When Zr5Pb3 (P63/mcm) is measured, the volume is 23.04 Å³/atom (diffraction). Calculations on Zr<sub>5</sub>Pb<sub>3</sub> [#193] with rev-vdW-DF2 yield a V/N of 23 Å³/atom.

Experiment gives ICl (P21/c) a volume of 35.72 Å³/atom (diffraction). With r2SCAN0, we obtain for ICl [#14] a V/N of 38 Å³/atom.